Computed values

Calculations on orthorhombic RhLaB in #55 with r2SCAN meta-GGA yield a volume of 17.9 Å³ per atom.
Calculations on Ba2HfNbTe6 in P2/m with r2SCAN meta-GGA yield a volume of 35.4 Å³ per atom.
Calculations on monoclinic Zn3O2Te in #9 with r2SCAN+rVV10 yield a volume of 15.8 Å³ per atom.
Calculations on triclinic TcCCl7 in #2 with r2SCAN+rVV10 yield a volume of 23.5 Å³ per atom.
With r2SCAN meta-GGA, we obtain for tetragonal IrFeV2 in #123 a volume of 13.1 Å³ per atom.
With r2SCAN meta-GGA, we obtain for hexagonal SrCO3 in #190 a volume of 15.4 Å³ per atom. Experimentally, SrCO3 (Pnma) has a volume of 12.95 Å³/atom (diffraction).
With r2SCAN meta-GGA, we obtain for triclinic GeNb2O5 in #2 a volume of 15.1 Å³ per atom.
Calculations on monoclinic Y3BaSi2 in #12 with r2SCAN meta-GGA yield a volume of 32.3 Å³ per atom.
Calculations on orthorhombic Ga6Mn2P in #17 with r2SCAN meta-GGA yield a volume of 17.3 Å³ per atom.
With r2SCAN meta-GGA, we obtain for trigonal TiGaN in #156 a volume of 12.9 Å³ per atom.
Calculations on MgZrSnO4 in I4/mmm with r2SCAN+rVV10 yield a volume of 14.1 Å³ per atom.
Calculations on trigonal Nb2SrS6 in #162 (spin-restricted) with r2SCAN meta-GGA yield a volume of 24.9 Å³ per atom.